First-principles data

Q: What does DFT-PBEsol give for α-tungsten trioxide (P4/nmm)?
A: The formation energy is -2.26 eV/atom.
Experimentally, WO3 (monoclinic, P21/c) has a formation enthalpy of -842.7 kJ/mol (298 K).

Task: estimate the WC result for LaAu (Cmcm).
Answer: lowest optical phonon at the zone centre (negative if imaginary) 60.11 cm⁻¹

Q: What does rev-vdW-DF2 give for marcasite-type RuAs2 (Pnnm) (remark: doubtful: it includes the strain energy of another functional's geometry)?
A: The formation energy is -0.33 eV/atom.

Q: What does DFT-HSE06 give for CdSnSTe (R3m)?
A: The calculated smallest direct gap is 2.082 eV.

Task: estimate the CHGNet 0.3.0 (machine-learned potential) result for intermetallic PdAu3 (P-6m2).
Answer: shear modulus (Hill average) 7.16 GPa, Young's modulus (Hill average) 21.05 GPa, elastic constant C11 132.1 GPa, elastic constant C12 119.8 GPa, elastic constant C13 105.9 GPa and elastic constant C33 131.7 GPa

Q: What does DFT-PBEsol give for Ga4AlAs5 (Imm2) (+0.75% uniaxial strain along [010])?
A: The calculated smallest direct gap is 0.618 eV.
Measurements on Al0.2Ga0.8As (alloy, F-43m) find a band gap of 1.76 eV (film, low temperature, -400 mV bias, photocurrent onset).

Task: estimate the DFT-PBE result for ordered In0.75Al0.25P (P-43m) (+2.4% biaxial strain in the (001) plane) (remark: doubtful: it includes the strain energy of another functional's geometry).
Answer: energy relative to the unstrained cell 2.734 meV/atom

Task: estimate the PBE+U result for copper aluminum vanadium oxide (Cu3Al3VO8) (R-3m).
Answer: formation energy -2.16 eV/atom

Q: What does DFT-r2SCAN give for intermetallic Ag2CuSn (P3m1) (remark: doubtful)?
A: The mean Fermi velocity is 10.14 10⁵ m/s.

Q: What does DFT-r2SCAN give for C7Sn (P3m1)?
A: The volume is 7.9 Å³/atom.

Task: estimate the DFT-PBEsol result for HfSi2O6 (C222) (+1.2% shear strain between [100] and [001]) (remark: doubtful).
Answer: hole mass (harmonic mean over directions) 1.957 m_e

Q: What does DFT-PBE give for ordered LiTa0.5Nb0.5O3 (R3) (R3 order with 75% unlike pairs)?
A: The volume is 12.5 Å³/atom.

Q: What does DFT-PBEsol give for ordered Sn0.1Ge0.9 (Imm2) (+1.6% uniaxial strain along [001])?
A: The calculated band gap is 0.00 eV.
Experimentally, Sn0.1Ge0.9 (alloy, Fd-3m) has a smallest direct gap of 0.53 eV (film, 59 nm, 82 K, photovoltage spectroscopy).

Task: estimate the MACE-MPA-0 (machine-learned potential) result for lithium bismuth sulfide (Li3BiS3) (R3c) (at 15 GPa).
Answer: volume 15.0 Å³/atom

Task: estimate the DFT-PBE result for hafnium zinc silicide (Hf4ZnSi) (I422).
Answer: lattice constant a 6.616 Å, lattice constant c 5.258 Å, density 11.65 g/cm³, mean distance to the nearest neighbour 2.761 Å, shortest distance from Zn to its first shell of neighbours 2.629 Å and longest distance from Zn to its first shell of neighbours 2.827 Å

Task: estimate the revPBE result for manganese tetraboride (Pnnm) (spins ferromagnetic).
Answer: magnetic moment 0.12 μB/atom